Simulation summary

La$_{2}$MnZnAs$_{2}$O$_{2}$ in P-4m2 was studied in TM, where its largest spin moment on one atom equals 3.655 μB.

Within DFT-PBEsol, CrMn$_{3}$Ni$_{2}$ in Amm2 (8 GPa) is found to have a density of states within about 0.2 eV of the Fermi level of 1.281 states/eV per atom.

Ta2VFe3 in R-3m (+1.5% biaxial strain in the (0001) plane) was studied in DFT-PBEsol (remark: doubtful), where its magnetocrystalline anisotropy (positive for an easy axis) equals 0.191 meV/atom and its magnetocrystalline anisotropy per volume (positive for an easy axis) equals 2.343 MJ/m³.

NbV2C in Cmcm was studied in rev-vdW-DF2, where its formation energy equals -0.39 eV per atom.

MgNa$_{2}$SiSe$_{4}$ in I-42m was studied in hybrid DFT (HSE06), where its formation energy equals -1.01 eV per atom.

Within DFT-PBEsol, V4Si2CN in P-3m1 is found to have a lowest optical phonon at the zone centre (negative if imaginary) of 124.9 cm⁻¹.

La$_{2}$RhIn$_{4}$Pb$_{2}$ in I4/mmm was studied in MACE-MPA-0 (machine-learned potential), where its shear modulus (Hill average) equals 28.91 GPa, its Young's modulus (Hill average) equals 74.86 GPa, its elastic constant C11 equals 102.7 GPa, its elastic constant C12 equals 40.53 GPa, its elastic constant C13 equals 38.28 GPa and its elastic constant C33 equals 108.2 GPa.

Within PET-OMat-S (machine-learned potential), CrAs$_{2}$ in Pa-3 is found to have a shear modulus (Hill average) of 5.74 GPa, a Young's modulus (Hill average) of 16.86 GPa, an energy relative to the C2/m structure of 175.1 meV/atom, a Poisson's ratio (Hill average) of 0.469, a longitudinal speed of sound in a polycrystal of 4.116 km/s and a transverse speed of sound in a polycrystal of 0.989 km/s.

KRhGeS$_{4}$ in Imma (cell parameters taken from AgRhGeS$_{4}$) was studied in LC-ωPBE, where its calculated smallest direct gap equals 6.998 eV and its median energy of the optical transitions equals 11.47 eV.

CrO in P42/mmc (on the lattice of CuO) was studied in MS0, where its magnetic moment equals 1.61 μB per atom.

SnZrBr$_{6}$ in C2/m was studied in vdW-DF, where its bulk modulus equals 14 GPa.

Within r2SCAN+rVV10, Ti2SnS4Te2 in Cm is found to have a volume of 24.7 Å³ per atom.

Within GFN1-xTB (tight binding), Ga4NP3 in P3m1 is found to have a volume of 20.3 Å³ per atom.

Within DFT (LDA), Sc$_{2}$Se$_{2}$Te in Immm (+0.5% equibiaxial strain in (001)) is found to have a calculated smallest direct gap of 0.974 eV.

Ca$_{2}$SiTe$_{4}$ in Imma (Imma ordering, 62% unlike pairs) was studied in MACE-MPA-0 (machine-learned potential), where its transverse speed of sound in a polycrystal equals 1.769 km/s and its elastic Debye temperature equals 187.4 K.

Within AM05, AlB$_{3}$N$_{3}$P in Amm2 (remark: doubtful: it includes the strain energy of another functional's geometry) is found to have a formation energy of -0.36 eV per atom.

Within PET-OMAD-S (machine-learned potential), Cs$_{2}$ScCl$_{5}$ in P4/mmm is found to have a volume of 34.1 Å³ per atom.

Within PET-OMAD-S (machine-learned potential), CrSi in P213 (+3% biaxial strain in the (111) plane, other dimensions held) is found to have an energy relative to the unstrained cell of 29.63 meV/atom and a mean in-plane stress, positive in tension of 12.59 GPa.

Within DFT-PBEsol, MgMnSe$_{2}$ in P4/mmm (5 GPa) (remark: not the ground state) is found to have a volume of 18.0 Å³ per atom.

Within MACE-MPA-0+D3(BJ) (machine-learned potential), HfZrO$_{4}$ in I4$_{1}$/a is found to have a formation energy of -3.66 eV per atom.

Within rVV10, La$_{2}$CoIn$_{8}$ in P4/mmm is found to have a density of states within about 0.4 eV of the Fermi level of 0.505 states/eV per atom.

LaPtSn2Si in I4mm was studied in AM05, where its density of states within about 0.2 eV of the Fermi level equals 0.305 states/eV per atom.

Ti$_{2}$ZrSe$_{2}$Te$_{4}$ in P3m1 (-0.8% equibiaxial strain in (0001)) was studied in r2SCAN+rVV10, where its calculated band gap equals 0.00 eV.

When UCu2Si2 (I4/mmm) is measured, the ordered moment is 2 μB (for U, neutron powder diffraction). UCu$_{2}$Si$_{2}$ in I4/mmm was studied in HISS (remark: doubtful: the run may have ended in a false, metastable or unconverged electronic or spin state), where its density of states within about 0.4 eV of the Fermi level equals 0.207 states/eV per atom, its spin polarisation near the Fermi level equals 7.00 % and its largest spin moment on one atom equals 2.510 μB.

Within hybrid DFT (HSE06), Hf$_{2}$CoCu$_{3}$Al$_{2}$ in P3m1 (+1.6% [11-20] uniaxial strain) is found to have a volume of 15.0 Å³ per atom.

W$_{2}$NiC$_{2}$ in P4/mbm was studied in DFT-PBE, where its largest spin moment on one atom equals 0.000 μB.

Within EV93, Ir$_{2}$Co$_{5}$ in R-3m (+0.75% equibiaxial strain in (0001)) is found to have a magnetic moment of 1.38 μB per atom.

In$_{3}$Al$_{3}$P$_{2}$As$_{4}$ in P3m1 (+1.5% equibiaxial strain in (0001)) was studied in hybrid DFT (HSE06), where its lattice constant a equals 4.170 Å, its lattice constant c equals 20.07 Å, its density equals 4.322 g/cm³, its mean distance to the nearest neighbour equals 2.491 Å, its shortest distance from In to its first shell of neighbours equals 2.563 Å and its longest distance from In to its first shell of neighbours equals 2.642 Å.

KLiCdO2 in C2/m was studied in DFT-PBEsol, where its electron effective mass equals 0.37 electron masses.

Within rVV10, C$_{8}$H$_{5}$ClN$_{4}$ in P-1 (3 GPa) (remark: doubtful: two programs disagree under rVV10) is found to have a hole mass (harmonic mean over directions) of 1.597 m_e.

LaIr2Ga2 in P4/nmm was studied in PET-OMat-S (machine-learned potential) (remark: without LO-TO splitting), where its highest zone-center phonon equals 241 cm⁻¹.

In the lab, FePt (P4/mmm) shows an ordered moment of 2.8 μB (for Fe, by neutron diffraction, on a bulk sample). Within PBEsol+SOC, L10 FePt (4 GPa) is found to have a density of states within about 0.2 eV of the Fermi level of 0.657 states/eV per atom, a largest spin moment on one atom of 2.782 μB and a largest orbital moment on one atom, in size of 0.060 μB.